Computed values

We ran rev-vdW-DF2 on PtSnHfSe6 (P3m1) (on the lattice of TiSnPtSe6) and found that its computed band-gap energy is 0.00 eV.

We ran r2SCAN meta-GGA on C11b NbSi2 (I4/mmm) and found that its compression modulus is 179 GPa. As measured, NbSi2 (P6222) has a bulk modulus of 191.5 GPa (single crystal, resonant ultrasound spectroscopy).

We ran PET-OMat-S (machine-learned potential) on Al3CoTi2 (P6_3/mmc) (remark: without LO-TO splitting) and found that its highest optical phonon frequency at Γ is 517 1/cm.

When Ni5AgCo2 (P2) (+1.5% biaxial strain in the (001) plane, other dimensions held) is calculated with EAM (force field), the E_strained − E_unstrained is 5.227 meV per atom and the mean in-plane stress σ∥ (positive = tensile) is 4.438 GPa.

When In2AuNi5 (I4/mmm) (on the lattice of CoNi5In2) is calculated with HSE06 hybrid DFT (remark: doubtful: it relaxed to a cell whose proportions differ from the given one's by over 8%), the magnetization M is 0.39 μ_B/atom.

We ran DFT-LDA on IrMgF6 (R-3) and found that its formation energy is -2.62 eV/atom.

We ran HISS on Ta2W6Cr3 (C2/m) and found that its cell volume per atom is 15.1 A^3/atom.

When Cr2Cu2Ca2TeS5 (Pm) is calculated with SCAN+rVV10 (remark: doubtful: it includes the strain energy of another functional's geometry), the formation energy is -1.17 eV/atom.

When Al5CoRh2W2 (P-1) (P-1 order) is calculated with r2SCAN+rVV10, the computed band-gap energy is 0.00 eV.

We ran r2SCAN meta-GGA on ZnNi3Y2Ge4 (P-4m2) (at 8 GPa) and found that its ΔV/V is -5.582 %.

When η-Sn4Au (Ccce) (started as Ccce) is calculated with r2SCAN meta-GGA, the unit-cell parameter a is 6.492 Å, the cell length b is 12.04 Å, the unit cell dimension c is 6.535 Å, the density is 8.737 g/cm³, the mean nearest-neighbour distance is 2.893 Å and the shortest Au nearest-neighbor distance is 2.893 Å. Experiment gives it a = 6.547, b = 11.757, c = 6.496 Å (X-ray diffraction, on the paper's own axes). Experiment gives Sn4Au (Aea2) a density of 8.931 g/cm³ (297.8 K, specific gravity of alloy at this composition).

When NiFr2H4 (I4/mmm) (at 3 GPa) is calculated with r2SCAN meta-GGA (remark: doubtful), the harmonic mean of the directional hole effective masses is 6.236 m_e.

When Sn3NiCr2 (Cmmm) is calculated with r2SCAN meta-GGA, the cell volume per atom is 19.5 A^3/atom.

When AuFe (R-3m) (spins ferromagnetic) is calculated with DFT (PBEsol), the cell volume per atom is 14.5 A^3/atom.

We ran PBEsol+SOC on Sn4Ag3Ni5Zr4 (P-43m) (on the lattice of Zr4Ag3Pd5Sn4) and found that its computed band-gap energy is 0.00 eV.

When PbNiAg2O4 (P2/m) is calculated with HSE06 hybrid DFT (remark: not the ground state), the magnetization M is 0.25 μ_B/atom.

When PbTlGeO3F (P-6m2) (at 15 GPa) is calculated with PET-OMAD-S (machine-learned potential), the cell volume per atom is 16.0 A^3/atom.

When Tl3VO4 (Imm2) is calculated with DFT (PBEsol), the Debye temperature from elastic constants is 146.2 K.

We ran PBEsol+D3(BJ) on SrSnO3 (Imma) (+3.6% uniaxial strain along [010]) and found that its E_strained − E_unstrained is 10.70 meV per atom and its axial stress under uniaxial loading (tensile positive) is 6.911 GPa.

We ran DFT (PBEsol) on Au5Cr (Cmmm) (-3.6% uniaxial strain along [010], other dimensions held) (remark: doubtful) and found that its E_strained − E_unstrained is 14.15 meV per atom.

We ran DFT (PBEsol) on Hf2GaRbO6 (P4/mmm) and found that its cell volume per atom is 14.3 A^3/atom.

We ran DFT (PBEsol) on Sr3SiH2 (Cmcm) and found that its Debye temperature from elastic constants is 277.2 K.

We ran vdW-DF2 on Hg4CdS5 (I-4) and found that its lowest zone-centre optic mode frequency (negative when imaginary) is 20.64 1/cm.

When Nb2La2O7 (C2/m) is calculated with HSE06 hybrid DFT (remark: doubtful: a missing or small moment may come from starting with too little spin, or none), the computed minimum direct energy gap is 0.703 eV.